r2SCAN meta-GGA gives HgSnSe in No. 67 a volume per atom of 27.7 A^3/atom. PET-OMat-S (machine-learned potential) predicts that Nb2Cd3Ir3 in No. 166 ((2+2) SL) has a volume per atom of 17.4 A^3/atom. Measurements on CsSbS2 (P21/c) find a volume of 32.64 Å³/atom (diffraction). DFT (PBEsol) predicts that CsSbS2 in No. 160 has a volume per atom of 28.3 A^3/atom. mBEEF gives IrIn4 in No. 69 a volume per atom of 24.2 A^3/atom. DFT (PBEsol) predicts that Y6AsPTe4 in P21/m (2 + 2 superlattice) has a volume per atom of 26.3 A^3/atom. MACE-MPA-0 (machine-learned potential) gives LaNbVSi2C in No. 123 ((1+1) SL) a volume per atom of 16.7 A^3/atom. PET-OMat-S (machine-learned potential) gives Ta2Rh2Cu2Ni3Pt3 in No. 160 ((2+2) SL) a volume per atom of 14.2 A^3/atom. DFT (PBEsol) gives Nb2SeS in No. 25 ((4+4) SL) a volume per atom of 16.2 A^3/atom. r2SCAN meta-GGA gives Mo3Rh in No. 223 a volume per atom of 15.2 A^3/atom. DFT (PBEsol) predicts that Ni2ZrTi in No. 6 ((3+3) SL) has a volume per atom of 14.8 A^3/atom. r2SCAN meta-GGA predicts that V2Ru2CoNiPt2 in Pmmm (1 + 1 superlattice) has a volume per atom of 12.9 A^3/atom. r2SCAN+D3(BJ)-ATM gives ZrNbMo2Ge2 in No. 31 a volume per atom of 16.6 A^3/atom. PET-OMAD-S (machine-learned potential) gives HfTiAs in No. 139 ((1+1) SL) a volume per atom of 17.6 A^3/atom. r2SCAN meta-GGA predicts that Sc3BiSeS in No. 59 ((2+2) SL) has a volume per atom of 21.8 A^3/atom. optB86b-vdW predicts that Ti2CrWMn2 in No. 99 ((1+1) SL) has a volume per atom of 13.2 A^3/atom. PET-OMat-S (machine-learned potential) predicts that TaTiNb4Mo6 in No. 65 ((2+2) SL) has a volume per atom of 16.7 A^3/atom. r2SCAN+D3(BJ) gives NbWS4 in No. 166 ((2+2) SL) a volume per atom of 18.9 A^3/atom. DFT (PBEsol) predicts that Rb2MnBr4 in No. 139 (remark: not the ground state) has a volume per atom of 33.4 A^3/atom. SevenNet-l3i5+D3(BJ) (machine-learned potential) gives In2AlGaSe6 in No. 160 ((2+2) SL) a volume per atom of 25.4 A^3/atom. HSE06 hybrid DFT gives YSn in No. 63 a volume per atom of 27.4 A^3/atom. DFT (PBEsol) predicts that ZnGa2Se2S2 in P-42m (2 + 2 superlattice) has a volume per atom of 21.8 A^3/atom. mBEEF gives AlTe in No. 194 a volume per atom of 24.3 A^3/atom. r2SCAN+rVV10 gives HfNbS2Te2 in No. 156 a volume per atom of 24.7 A^3/atom. PET-MAD-S 1.6 (machine-learned potential) predicts that IrRhGe2 in No. 26 ((1+1) SL) has a volume per atom of 15.5 A^3/atom.